Simulation summary

formula	symmetry	case	method	remark	result	measured
CuAg5	Cmmm	(131) surface	the study of adsorption in HSE06 (starting from r2SCAN's structures)	-	H adsorption energy (HSE06) 0.01 eV; CO adsorption energy (HSE06) -0.51 eV; atomic hydrogen adsorption energy minus CO adsorption energy with the HSE06 hybrid functional 0.52 eV	-
MgGaGeN3	P3m1	C on N's site	the study of a defect (r2SCAN, against HSE06's band edges, with one trapped carrier's self-interaction removed)	-	defect formation energy for a midgap Fermi level, minimized over the allowed atomic chemical potentials 0.39 eV	-
(001)-oriented Co<sub>3</sub>Ni<sub>2</sub>Pd surface	C2/m	-	r2SCAN	-	WF 4.71 eV	-
NaAgAu<sub>2</sub>Ti<sub>2</sub>O<sub>6</sub>	C2/m	-	r2SCAN	-	total magnetic moment per atom 0.00 Bohr magnetons per atom	-
Ti<sub>5</sub>Ge<sub>4</sub>	Pnma	O<sub>i</sub> center	r2SCAN	-	single-atom oxygen binding energy in the host 2.65 eV; relaxation volume Ω<sub>rel</sub> of an interstitial oxygen atom 8.1 Å3; net cell magnetic moment change ΔM for one added O atom 0.00 μ_B	-
Li<sub>7</sub>NiSn<sub>3</sub>	R3m	-	r2SCAN	-	mean atomic volume 16.5 A^3/atom	-
TiGe<sub>3</sub>O<sub>6</sub>	R3	-	HSE06	-	calculated E<sub>g</sub> (direct) 2.59 eV; calculated band gap with SOC 2.46 eV	-
Ti<sub>2</sub>RuIr<sub>2</sub>Ge<sub>2</sub>	I-42d	-	DD-RSH-CAM with spin-orbit coupling	-	calculated electronic band gap 0.77 eV	-
Sc5Hf2Ta3Os10	R-3m	(11-20) surface	r2SCAN	-	WF 4.45 eV	-
ZnSnP<sub>2</sub>	Pna2<sub>1</sub>	-	HSE06	-	calculated electronic band gap 1.68 eV	ZnSnP2 (chalcopyrite, I-42d): band gap = 1.6 eV
(100)-oriented rock-salt TiN surface	Fm-3m	slab: large	r2SCAN	-	r²SCAN ΔE<sub>ads</sub>(H) 0.25 eV	-
Ni<sub>4</sub>BeHg<sub>2</sub>Zn<sub>2</sub>	I4/mmm	-	r2SCAN	the magnetic order is undecided	total magnetic moment per atom 0.02 Bohr magnetons per atom	-